We ran WC on a neutral Zr vacancy in HfZrO4 in I41/amd (24-atom cell, from the pure elements) (remark: doubtful: it includes the strain energy of another functional's geometry) and found that its formation energy E_f is 16.37 eV.
When a nanosheet of tungsten(IV) telluride (WTe2) in #187 (2 layers thick) is calculated with GAM, the calculated VBM–CBM gap is 1.05 eV. Experimentally, WTe2 (1T' monolayer, Pmn21) has a band gap of 0.06 eV (monolayer, film, doped, ARPES).
When Rb2PdSe2 in #71 is calculated with HSE06, the calculated VBM–CBM gap is 1.82 eV.
We ran PET-MAD-S 1.6 (machine-learned potential) on CdHgZn2TeSe3 in Pm and found that its transverse elastic wave velocity in the polycrystal is 1.733 km/s and its Debye temperature derived from elastic moduli is 192.1 K.
We ran HSE06+D3 on a nanosheet of MgSnSi2O6 in #146 (2 layers thick) and found that its calculated VBM–CBM gap is 3.51 eV.
When the neutral point defect v_Cu (next to 4 Cu, 1 Ni and 7 Pt) in Pt5NiCu6 in #71 (36-atom supercell) is calculated with WC, the density of states within about 0.4 eV of the Fermi energy is 1.210 states/eV per atom, the spin polarization near EF is -12.70 %, the total spin moment ms of the cell is 1.856 μB and the largest local magnetic moment (spin contribution) is 0.432 μB.
When the (100) facet of BaZnAl3 in #119 (6.7 Å thick) is calculated with r²SCAN+SOC (remark: doubtful: it includes the strain energy of another functional's geometry), the surface formation energy is 0.89 J m⁻².
We ran r²SCAN on the (11-20) facet of Ti2Fe3Sb2 in #160 (4.2 Å thick) and found that its calculated minimum direct band gap is 0.297 eV.
When Zr3MoW in #63 is calculated with PET-MAD-S 1.6 (machine-learned potential), the bulk elastic modulus is 92 GPa.
When VWTaC3 in P3m1 is calculated with r²SCAN, the cell parameter a is 3.069 Å and the c-axis lattice parameter is 7.484 Å.
When Ru substituting for S (site 2 of 3) in HfS3 in P21/m (16.7% Ru) is calculated with DD-RSH-CAM (remark: doubtful: the moment doesn't fit the electron count, so bands are partly filled on this k-mesh), the calculated energy gap between occupied and unoccupied states is 0.000 eV, the total spin moment ms of the cell is 0.833 μB and the largest local magnetic moment (spin contribution) is 0.689 μB.
We ran r²SCAN+SOC on Ag3Cu in #129 and found that its calculated VBM–CBM gap is 0.00 eV.
We ran HSE06+D3(BJ) on a nanosheet of NbMoSe4 in #12 (1 layer thick) and found that its electron work function is 5.69 eV.
We ran HSE06 on the neutral point defect v_O (site 1 of 2) in Sr2Ti2O5 in #123 (36-atom supercell) and found that its density of states within about 0.4 eV of the Fermi energy is 0.210 states/eV per atom.
We ran PBEsol on Mg4Zn2CoNiF16 in P-1 and found that its magnetic moment is 0.21 μB/atom.
When the (010) facet of Cs2BeO2 in #12 (11.7 Å thick) is calculated with HSEsol, the calculated VBM–CBM gap is 2.93 eV.
We ran r²SCAN+rVV10 on ordered Y3Ag2Al0.5Ga0.5 in #139 and found that its E_form is -0.42 eV atom⁻¹.
We ran HSE06 on the (110) facet of Fr2Ni3S4 in #69 (5.1 Å thick) and found that its calculated VBM–CBM gap is 0.71 eV.
When the point defect Cd_Sn (next to 4 Ag and 8 Cu) in Ag3Cu3Sn2 in #99 (substituted fraction x = 1/8) is calculated with PBEsol, the density of states within about 0.4 eV of the Fermi energy is 0.266 states/eV per atom.
We ran HSE06 on the neutral point defect v_C (site 1 of 6) in Al4Hf2ZrC6 in #160 (52-site supercell, all Δμ = 0 relative to the elemental phases) (remark: doubtful: it includes the strain energy of another functional's geometry) and found that its formation energy E_f is 1.73 eV.
When Pt8Al in #139 is calculated with r²SCAN+SOC, the density of states within about 0.2 eV of the Fermi energy is 0.893 states/eV per atom.
When the (100) facet of ordered Hg0.6Zn0.4Te in #5 (20.0 Å thick) is calculated with r²SCAN, the ionization potential is 5.47 eV.
We ran PBEsol+DMFT on a nanosheet of Pt3PdS8 in #166 (1 layer thick) and found that its largest long-lived d-shell local moment in the paramagnetic state is 0.000 μB and its maximum short-time (τ = 0) d-shell moment is 1.008 μB.
When a (100) film of CuNiO2 (about 7 Å thick (on the ordered crystal's own axes)) is calculated with r²SCAN, the density of states within about 0.2 eV of the Fermi energy is 0.247 states/eV per atom, the spin polarization near EF is -33.76 % and the largest local magnetic moment (spin contribution) is 1.516 μB.
We ran PBEsol+DMFT on MnAlB in #12 and found that its largest long-lived d-shell local moment in the paramagnetic state is 0.198 μB, its maximum short-time (τ = 0) d-shell moment is 1.868 μB and its quasiparticle mass enhancement is 1.352.
We ran HSE06 on a nanosheet of ScTl5S4 in #12 (1 layer thick) and found that its E_vac − E_CBM is 3.61 eV.
When Cl substituting for Se in Cd6SSe2Te3 in Pmm2 (1 in 4) is calculated with r²SCAN, the calculated widest gap in the density of states around EF is 0.793 eV and the calculated energy gap between occupied and unoccupied states is 0.000 eV.
When a film, in (010) orientation, of MnFe3Co (thickness ≈ 8 Å, indices referred to the ordered cell, Ni substituted for the outermost Mn) is calculated with HSE06, the density of states within about 0.2 eV of the Fermi energy is 0.286 states/eV per atom, the spin polarization near EF is -18.05 % and the largest local magnetic moment (spin contribution) is 3.617 μB.
We ran PBEsol+D3(BJ) on the (11-20) facet of barium hexafluoroplumbate(IV) (BaPbF6) in #148 (7.4 Å thick) and found that its calculated VBM–CBM gap is 3.31 eV.
When Bi substituting for Ti in UTi2O6 in C2/m (1 in 8) is calculated with HSE06, the total spin moment ms of the cell is 7 μB and the largest local magnetic moment (spin contribution) is 1.624 μB.
We ran r²SCAN+D4+SOC on the (100) facet of In6GaBi2 in #12 (9.2 Å thick) (remark: doubtful: it includes the strain energy of another functional's geometry) and found that its surface formation energy is 0.37 J m⁻².
When a neutral H interstitial in Ba2Ag2SeTeF2 in P4mm (32-atom cell) is calculated with AM05, the total spin moment ms of the cell is 1 μB and the largest local magnetic moment (spin contribution) is 0.278 μB.